First-principles data

DFT-r2SCAN run on Cd5MgSe3Te3 [P3m1] finished: mh* (harmonic average over directions) = 0.305 m_e
SCAN+rVV10 run on polar orthorhombic hafnium oxide [Pca2_1], +2% biaxial strain in the (100) plane finished: strain energy = 13.14 meV atom⁻¹, ⟨σ∥⟩ (tension positive) = 9.626 GPa
DFT-PBEsol run on HfSiO4 [I41/amd], +1% biaxial strain in the (001) plane finished: εs = 12.1 [experiment: unstrained HfSiO4 (I41/amd): static permittivity 9.71 (powder, LCR meter at 1 MHz)]
r2SCAN+SOC run on Al4SiGe3P4 [Cm] finished: volume = 21.2 Å3/atom
CAM-B3LYP run on BaBeGeO4 [Cm], on the lattice of BaBeSiO4 finished: calculated bandgap energy = 9.07 eV
SCAN0 run on MgSn2S2Se [Immm], on the lattice of MgPb2S2Se finished: calculated bandgap energy = 1.30 eV
DFT-PBEsol run on ZnHgPb2O6 [R3] finished: formation energy = -0.87 eV per atom
DFT-PBEsol run on KCdSbBr5Cl [P1] finished: incompressibility = 13 GPa
DFT-PBEsol run on LuIn2GaN4 [P3m1] finished: incompressibility = 141 GPa
BEEF-vdW run on Bi3Sb2Se [P-3m1], on the lattice of Bi3Sb2Te finished: density of states N(E) averaged over approximately EF ± 0.2 eV = 0.721 states/eV per atom
r2SCAN+SOC run on ZrNbVN3 [Cm] finished: density of states N(E) averaged over approximately EF ± 0.2 eV = 0.535 states/eV per atom
PET-MAD-S 1.6 (machine-learned potential) run on KAu2P2 [I4/mmm] finished: formation energy = -0.20 eV per atom